Computed values

With DFT (r2SCAN), we obtain for Sr2Pd3InGa4 (P-4m2) an absorption cross section per particle volume (C$_{abs}$/V) for a small sphere immersed in water, 400 to 700 nm of 30 μm²/μm³ and an absorption cross section per particle volume (C$_{abs}$/V) for a small sphere immersed in water, 700 to 1350 nm of 4.4 μm²/μm³. With DFT (r2SCAN), we obtain for Mg$_{3}$Al$_{5}$ (P6$_{3}$/mmc, No. 194) an average atomic basin volume of magnesium from Bader analysis of 7.8 Å3 and an average atomic basin volume of aluminum from Bader analysis of 26.7 Å3. Calculations on FrAs$_{2}$ (C2/m, No. 12) with r²SCAN+rVV10 yield an atomic volume of 34.6 Å³ per atom. Calculations on CaAl$_{5}$ (P6/mmm, No. 191) with DFT (r2SCAN) yield a (ρλ)_max (worst transport axis) of 13.1 ×10⁻¹⁶ Ω m². With DFT (r2SCAN), we obtain for Y4ZnSe2S (P2/m) a second-order elastic constant C$_{11}$ of 130 GPa, a second-order elastic constant C$_{12}$ of 40.1 GPa, a second-order elastic constant C$_{13}$ of 49.1 GPa, a second-order elastic constant C$_{22}$ of 134 GPa, a second-order elastic constant C$_{23}$ of 55.6 GPa and a second-order elastic constant C$_{33}$ of 118 GPa. With DFT (r2SCAN), we obtain for Sc$_{3}$Pd$_{2}$In$_{4}$ (P-6, No. 174) an E$_{f}$ of -0.72 eV per atom. With DFT (r2SCAN), we obtain for Ca$_{10}$Pt$_{7}$Si$_{3}$ (P6$_{3}$/mcm, No. 193) an imaginary part of the interband dielectric function at 0.5 eV of 57, an imaginary part of the interband dielectric function at 0.75 eV of 35, an imaginary part of the interband dielectric function at 1 eV of 35, an imaginary part of the interband dielectric function at 1.25 eV of 35, an imaginary part of the interband dielectric function at 1.5 eV of 26 and an imaginary part of the interband dielectric function at 2 eV of 15. Calculations on Ba$_{2}$Ti$_{6}$O$_{11}$N$_{2}$ (C2/m, No. 12) with DFT (r2SCAN) yield a 2p orbital population per N atom (occupied states) of 4.1 and an occupied N 2p band center relative to the valence band maximum of -2.13 eV. With DFT (r2SCAN), we obtain for 189Os Mössbauer spectroscopy of Ac$_{5}$Os$_{2}$O$_{12}$ (C2/m, No. 12) an isomer shift δ at the Os site referred to the iridium-189 source of 0.56 mm/s. With DFT (r2SCAN), we obtain for Ca2MgIr3Ga4 (P-4m2) an atomic volume of 18.7 Å³ per atom. With DFT (r2SCAN), we obtain for Rh$_{6}$IrPd (P4/mmm, No. 123) an imaginary part of the interband dielectric function at 0.5 eV of 264, an imaginary part of the interband dielectric function at 0.75 eV of 125, an imaginary part of the interband dielectric function at 1 eV of 76, an imaginary part of the interband dielectric function at 1.25 eV of 56, an imaginary part of the interband dielectric function at 1.5 eV of 45 and an imaginary part of the interband dielectric function at 2 eV of 29. Calculations on Cs$_{3}$NaBe$_{2}$Cl$_{8}$ (P-3m1, No. 164) with hybrid DFT (HSE06) yield a theoretical E$_{g}$^dir of 6.97 eV and a theoretical SOC-corrected band gap of 6.88 eV. With DFT (r2SCAN), we obtain for Li$_{3}$PdSc$_{3}$O$_{8}$ (R-3m, No. 166) a m*$_{DOS}$ (electrons) of 2.0 mₑ, an effective density of states for electrons at T = 300 K of 7.1e+19 cm^-3, an energy distance from the lowest conduction band to the next of 0.84 eV, a hole effective mass of 3.2 mₑ, a valence band DOS mass of 12 mₑ and a N$_{V}$ (300 K) of 9.8e+20 cm^-3. With DFT (r2SCAN), we obtain for MnV2Se2S2 (C2/m) a K/μ of 1.72, a speed of longitudinal sound waves of 5.15 km/s, a shear sound velocity of 2.95 km/s, a Debye velocity of 3.28 km/s, a T$_{Debye}$ of 369 K and a minimum lattice contribution to the thermal conductivity of 0.88 W/(m K). With DFT (r2SCAN), we obtain for AuIn$_{3}$Sn$_{2}$S$_{8}$ (R3m, No. 160) a plasma energy of 0.69 eV, an rms electron group velocity at E$_{F}$ of 2.60 ×10⁵ m/s, a λ × ρ$_{0}$ of 285 ×10⁻¹⁶ Ω m², a plasma frequency along the direction where it is lowest of 0.42 eV, a ħω_p (max) of 0.80 eV and a resistivity–mean free path product along the best axis of 212 ×10⁻¹⁶ Ω m². With DFT (r2SCAN), we obtain for Au$_{5}$In (Cmmm, No. 65) a DOS(E$_{F}$) of 0.29 per eV per atom. With DFT (r2SCAN), we obtain for SrNiAl4Si2 (P4/mmm) a DOS(E$_{F}$) of 0.21 per eV per atom. Calculations on La$_{6}$Ru$_{2}$Pd (C2/m, No. 12) with DFT (r2SCAN) yield a La–Ru nearest-neighbor distance of 2.61 Å and a La–Pd nearest-neighbor distance of 2.94 Å. As measured, Sr2Mn3As2O2 (I4/mmm) has a Debye temperature of 263 K (polycrystal, calorimetric, T^3 term of heat capacity). With DFT (r2SCAN), we obtain for Sr$_{2}$Mn$_{3}$As$_{2}$O$_{2}$ (I4/mmm, No. 139) (remark: metallic, and in good metals electrons carry most of the heat) a K/μ of 1.37, a speed of longitudinal sound waves of 5.03 km/s, a shear sound velocity of 3.06 km/s, a Debye velocity of 3.38 km/s, a T$_{Debye}$ of 386 K and a minimum lattice contribution to the thermal conductivity of 0.91 W/(m K). With hybrid DFT (HSE06), we obtain for RbHPO$_{3}$F (P2$_{1}$/c, No. 14) a theoretical electronic band gap of 7.15 eV. With DFT (r2SCAN), we obtain for Fe$_{3}$Ir$_{5}$ (Cmmm, No. 65) an absolute local spin moment on Fe including SOC of 3.19 Bohr magnetons. With DFT (r2SCAN), we obtain for HfPd$_{9}$In$_{2}$ (P4/mmm, No. 123) a plasma energy of 3.75 eV, an rms electron group velocity at E$_{F}$ of 4.23 ×10⁵ m/s, a λ × ρ$_{0}$ of 17.8 ×10⁻¹⁶ Ω m², a plasma frequency along the direction where it is lowest of 2.58 eV, a ħω_p (max) of 4.21 eV and a resistivity–mean free path product along the best axis of 15.0 ×10⁻¹⁶ Ω m². With r²SCAN+rVV10, we obtain for C16H14N4O5 (P-1) an E$_{f}$ of -0.29 eV per atom. With DFT (r2SCAN), we obtain for Pd5GaAl2 (Pbam) a lightness (L*) of 81, a CIELAB a* of 0.00, a CIELAB yellow-blue coordinate b* of 5 and a CIELAB chroma of 5.